First-principles data

DFT-LDA run on bismuth copper oxyselenide (P4/nmm, no. 129) finished: formation energy from the elements = -0.78 eV atom⁻¹
LAK run on Y5Sn3 (P63/mcm) finished: volume = 29.7 Å³ per atom [experiment: volume 28.03 Å³/atom (diffraction)]
GGA-PBE run on Th3P4-type Nd3Te4 finished: unit-cell parameter a = 9.551 Å [experiment: a = 9.43 Å (diffraction)]
r2SCAN+U run on BaY2CuO5 (Pnma) finished: formation energy from the elements = -3.07 eV atom⁻¹ [experiment: formation enthalpy -2656 kJ/mol, or -3.059 eV/atom (orthorhombic Pnma, 298 K, dissolution calorimetry)]
B3LYP run on Mn5O12Si3 (Ia-3d, no. 230) finished: bulk modulus B0 = 137 GPa [experiment: bulk modulus 151.6 GPa (garnet (blythite), isothermal, high-pressure X-ray diffraction)]
SCAN run on CsDyZnTe3 (Cmcm) finished: volume = 36.3 Å³ per atom [experiment: volume 35.46 Å³/atom (153 K, diffraction)]
rev-vdW-DF2 run on Cs2O12TeW3 (P63, no. 173) finished: formation energy from the elements = -2.16 eV atom⁻¹
r²SCAN run on AuITe (P21/c, no. 14) finished: formation energy from the elements = -0.14 eV atom⁻¹
PBE+U run on EuWO4 (I41/a) finished: volume = 14.2 Å³ per atom
B3LYP run on lanthanum phosphate (P21/c, no. 14) finished: computed smallest direct gap = 7.57 eV [experiment: band gap 8.7 eV]
MS2 run on niobium pentafluoride (C2/m, no. 12) finished: formation energy from the elements = -3.04 eV atom⁻¹ [experiment: formation enthalpy -1813.8 kJ/mol (298 K)]
HSEsol run on rhodium triantimonide (Im-3, no. 204) finished: single-crystal elastic constant C33 = 220 GPa, single-crystal elastic constant C44 = 58.1 GPa, single-crystal elastic constant C66 = 58.1 GPa
vdW-DF2 run on CsCl-type cesium auride finished: formation energy from the elements = -0.80 eV atom⁻¹
r2SCAN+rVV10, corrected for spin-orbit coupling run on Br6TeTl2 (P4/mnc, no. 128) finished: computed smallest direct gap = 2.19 eV [experiment: optical gap 2.06 eV (optical)]
GGA-PBEsol run on EuRu4Sb12 (Im-3) finished: Eu spin moment = 6.78 Bohr magnetons
SCAN run on 1T-titanium diselenide finished: unit-cell parameter a = 3.553 Å, unit cell dimension c = 6.243 Å [experiment: a = 3.53, c = 6 Å (CdI2 type)]